DFT results

C$_2$H$_4$P$_4$ [Cc], pressure: 1.5 GPa; HSE06+D3; calculated energy band gap 2.22 eV
Ag [Fm$\bar{3}$m], ε$_{biax}$ = +0.75% in the (111) plane; HSE06 (remark: doubtful: the k-mesh, or the interpolation on it, may be too coarse); atomic volume 17.8 Å³ per atom; vs experiment: unstrained Ag (Fm-3m): volume 16.87 Å³/atom (diffraction)
KHBr$_2$ [I4/mcm], applied [001]–[100] shear of +1.5%; MACE-MPA-0 (machine-learned potential); E(ε) − E(0) 0.093 meV per atom; shearing stress 0.068 GPa
SnHgSe$_2$, two-dimensional structure; LDA; average in-plane Young's modulus of the sheet 24.84 N/m
TiW2S2Se4 [P3m1]; MS2 (remark: doubtful: it includes the strain energy of another functional's geometry); E$_f$ -0.79 eV atom⁻¹
CI4 [Fdd2]; GLLB-SC; conduction-band effective mass 0.56 m₀
Ca$_2$AsI [P3m1], applied [0001]–[1$\bar{1}$00] shear of +1.12%; LDA (remark: doubtful); m$_h$* (harmonic average over directions) 0.973 m₀
CrNi$_6$Si [P4/mmm]; MACE-MPA-0 (machine-learned potential); compression modulus 200 GPa
Rb2Na2Pb4SbAs3 [Cm], +2% biaxial strain in the (001) plane; r2SCAN; atomic volume 34.1 Å³ per atom
Mg2ZnHgTe4 [Aem2]; r2SCAN; atomic volume 32.8 Å³ per atom
Ta$_2$Ni$_2$Au [P4/mbm]; AM05; average DOS within approximately ±0.2 eV of the Fermi level 0.904 states/eV per atom
VZrCN [P4mm]; PBEsol+DMFT; largest long-lived d-shell local moment in the paramagnetic state 0.958 μ_B; largest instantaneous d-electron local moment 1.941 μ_B; quasiparticle mass renormalisation 1.876
SrLiAs [P63/mmc]; WC; E$_f$ -1.14 eV atom⁻¹
NbSSe [R3m]; SCAN+rVV10; calculated energy band gap 0.00 eV
Zr$_2$TaMn$_3$ [P4/mmm]; PBEsol+SOC; net magnetic moment μ 0.00 μB per atom
CS$_2$ [Pnma], pressure: 1.5 GPa; MACE-MPA-0+D3(BJ) (machine-learned potential) (remark: doubtful: it relaxed to a cell whose proportions differ from the given one's by over 8%; without LO-TO splitting); top zone-centre optical mode 1542 cm^-1; vs experiment: CS2 (Cmce) at ambient pressure: highest zone-centre phonon 1530 cm⁻¹ (ATR infrared)